crystal  space group  case  method  remark  result  experiment
Ge3NbRu4  Pmmm  -  PBEsol  -  formation energy from the elements -0.29 eV/atom  -
CSiZr2  P6_3/mmc  -  r2SCAN  -  V/N 16.2 Å3/atom  -
CMn2  C2/m  ↑↓↑↓ spin order  HSE06  doubtful: it includes the strain energy of another functional's geometry  ΔE vs. the calculation with initially parallel spins 34.95 meV per Mn atom  -
CGe5Si5Zr  P3m1  -  LDA  -  N(E) within ~0.4 eV of EF 0.458 states/eV per atom  -
Mo4CrMn3  P4/mmm  -  PBEsol+DMFT  -  max. long-lived d moment (PM state) 1.452 μB; maximum short-time (τ = 0) d-shell moment 2.380 μB; quasi-particle mass in units of the bare band mass 2.347  -
RhRu5  C2/m  (001) biaxial strain, ε = +1.2%  r2SCAN+rVV10  -  N(E) within ~0.4 eV of EF 0.883 states/eV per atom  -
AsLa4Te2Ti  P2/m  -  HSE06  doubtful: it includes the strain energy of another functional's geometry  formation energy from the elements -1.12 eV/atom  -
Al3Ge2O14Sr3Ta  P321  -  PBEsol  -  V/N 13.0 Å3/atom  -
BiI6InNa2  R3  (0001) biaxial strain, ε = +0.5%  HSE06  -  calculated lowest direct band-gap energy E_dir 2.290 eV; directional harmonic mean hole mass ⟨1/mh*⟩⁻¹ 0.459 mₑ; strain-induced change in total energy 0.082 meV/atom; average in-plane normal stress (+ tensile, − compressive) 0.073 GPa  -
AsBi6PSc8  Immm  (100) biaxial strain, ε = +1%  r2SCAN  -  N(E) within ~0.4 eV of EF 0.218 states/eV per atom; strain-induced change in total energy 1.911 meV/atom; average in-plane normal stress (+ tensile, − compressive) 1.285 GPa  -
C20H12I2N4O4  Cc  -  LDA  doubtful: it includes the strain energy of another functional's geometry  formation energy from the elements -0.18 eV/atom  -
Al6InP7  R3m  -  PBEsol  -  directional harmonic mean hole mass ⟨1/mh*⟩⁻¹ 0.387 mₑ  -
Ni2O7V2  C2/c  -  PET-OMat-S (machine-learned potential)  not the ground state  V/N 13.9 Å3/atom  Ni2O7V2 (P21/c): volume = 11.33 Å³/atom (diffraction)
AgCl  R3m  -  PBEsol  -  length of lattice vector a 4.177 Å; c-axis lattice parameter 40.42 Å; theoretical density 4.676 g/cm^3; average nearest-neighbor distance ⟨dNN⟩ 2.544 Å  AgCl (Fm-3m): density = 5.56 g/cm³ (single crystal, 293 K)
FeSbO4  I41md  +2.4% biaxial strain in the (001) plane, other dimensions held  PBEsol  -  maximum local spin moment 3.734 μB; strain-induced change in total energy 14.03 meV/atom; average in-plane normal stress (+ tensile, − compressive) 7.971 GPa  -
SiO2  I41/amd  +1% uniaxial strain along [100]  PBEsol  -  lowest zone-center optical phonon frequency (negative if imaginary) -30.00 cm⁻¹; direction-averaged optical dielectric constant 1.890; static refractive index n(0) averaged over directions 1.375  unstrained SiO2 (phase not stated): electronic permittivity = 2.3 (square of refractive index); unstrained SiO2 (quartz, P3121): refractive index = 1.553 (at 589.3 nm, 293 K)